First-principles data

At the r2SCAN+U+rVV10 level, FeMoO4Br in P4/nmm shows a calculated VBM–CBM gap of 2.21 eV.
At the DFT-r2SCAN level, ferroelectric LiNbO3 in R3c shows a shear modulus of 67.1 GPa and a Young's modulus E of 169 GPa. As measured, it has a shear modulus of 66.2 GPa (trigonal, single crystal, 293 K, Hill average of single-crystal constants, adiabatic, resonance) and a Young's modulus of 170 GPa.
According to DFT-r2SCAN, LaMnPt in Pnma has a highest magnetic moment on any atom of 4.13 μB, a magnetic polarization J of 0.00 T, an abs(P(EF)) of 0.0 % and a ferromagnetic stabilization energy relative to the lowest competing magnetic order of -11 meV per magnetic atom.
According to DFT-r2SCAN, NiZn2Ga2 in Pn-3m has a volume of 16.5 A^3/atom.
At the r2SCAN+rVV10 level, Mn(SeH)2 in Fdd2 shows a ρ_calc of 3.66 g/cm^3, a signed distance to the hull of all other phases (positive above) of 68 meV per atom and a cohesive energy (E_coh) of 3.05 eV atom⁻¹.
At the r2SCAN+rVV10 level, Li2TcBr6 in C2/m shows a ρ_calc of 4.24 g/cm^3, a signed distance to the hull of all other phases (positive above) of 25 meV per atom and a cohesive energy (E_coh) of 3.15 eV atom⁻¹.
At the r2SCAN+rVV10 level, Li3Pd4In4 in P3m1 shows a volume of 17.3 A^3/atom.
According to DFT-r2SCAN, Mg2Ni3GaO8 in C2/m (remark: the magnetic order is undecided) has a highest magnetic moment on any atom of 0.87 μB, a magnetic polarization J of 0.25 T, an abs(P(EF)) of 100 % and a ferromagnetic stabilization energy relative to the lowest competing magnetic order of 2 meV per magnetic atom.
According to GW (G0W0@r2SCAN), Cs2CdS2 in Ibam (start: r²SCAN) has a calculated VBM–CBM gap of 3.95 eV.
At the DFT-r2SCAN level, B2 ScAg in Pm-3m shows a volume of 19.9 A^3/atom. Experiment gives ScAg (Pm-3m) a volume of 19.86 Å³/atom (diffraction).
At the r2SCAN+U level, Er2CoPa4O14 in C2/m (remark: 4f levels left out) shows a calculated lowest direct bandgap of 3.22 eV.
At the r2SCAN+rVV10 level, TlSrI3 in Cmcm shows a net spin moment of 0.00 μB/atom.
According to r2SCAN+rVV10, In(OH)2F·H2O in P-1 has a ρ_calc of 3.60 g/cm^3, a signed distance to the hull of all other phases (positive above) of 32 meV per atom and a cohesive energy (E_coh) of 3.86 eV atom⁻¹.
At the DFT-r2SCAN level, Ti2O(PO4)2 in I4/m shows a ρ_calc of 2.20 g/cm^3, a signed distance to the hull of all other phases (positive above) of 25 meV per atom and a cohesive energy (E_coh) of 6.03 eV atom⁻¹.
At the DFT-PBEsol level, Ba2AcNbO6 in Fm-3m shows a net spin moment of 0.00 μB/atom.
At the DFT-r2SCAN level, Li2RhF7 in P42/m shows a ρ_calc of 2.65 g/cm^3 and a cohesive energy (E_coh) of 3.67 eV atom⁻¹.
According to HSEsol, Rb2PdCl5 in I4/mmm has a volume of 29.7 A^3/atom.
According to HSE06+D3, tetragonal Ag2HgI4 has a net spin moment of 0.00 μB/atom.
At the DFT-PBE level, Nb2CO in R-3m shows a calculated VBM–CBM gap of 0.00 eV.
At the r2SCAN+rVV10 level, rock-salt CaTe in Fm-3m shows a ρ_calc of 4.35 g/cm^3, a signed distance to the hull of all other phases (positive above) of -998 meV per atom and a cohesive energy (E_coh) of 4.29 eV atom⁻¹. Experimentally, CaTe (Fm-3m) has a density of 4.33 g/cm³ (B1) and a cohesive energy of 662 kJ/mol (heats of formation).
At the DFT-r2SCAN level, Ru4Pt4Sb in I41/amd shows a shear modulus of 111.6 GPa and a Young's modulus E of 289 GPa.
At the DFT-r2SCAN level, YMn4Fe8 in Fmm2 shows a net spin moment of 1.48 μB/atom.
According to PET-OMat corrected by r2SCAN, NdCuW2O8 in P-1 has an absolute value of the average linear CTE (300–1200 K) of 7.8 ppm/°C.
At the DFT-HSE06 level, MgFe2O4 in Cmcm shows a calculated VBM–CBM gap of 3.15 eV.
According to G0W0@r2SCAN, before the exciton, NaH2BS3O12 in C2 has a calculated fundamental gap from G0W0 without electron–hole interaction of 10.46 eV.
At the DFT-HSE06 level, zinc blende BeSe shows an E_f of -0.94 eV atom⁻¹.
At the r2SCAN+rVV10 level, Rb2La2ZnS5 in P3m1 shows a volume of 28.1 A^3/atom.
According to DFT-HSE06, RbTaF6 in R-3 has a calculated lowest direct bandgap of 8.70 eV, a ρ_calc of 4.40 g/cm^3 and a signed distance to the hull of all other phases (positive above) of 9 meV per atom.
At the DFT-PBE level, Ta5Os2Cu in R-3m shows a net spin moment of 0.00 μB/atom.
At the r2SCAN+rVV10 level, LiYSiSe4 in Ama2 shows an E_f of -1.31 eV atom⁻¹.
At the DFT-HSE06 level, antiferroelectric NaCN shows a calculated lowest direct bandgap of 7.10 eV.
According to DFT-r2SCAN, CaMoO3 in Imma has a highest magnetic moment on any atom of 0.86 μB, a magnetic polarization J of 0.00 T, an abs(P(EF)) of 0.0 % and a ferromagnetic stabilization energy relative to the lowest competing magnetic order of -101 meV per magnetic atom.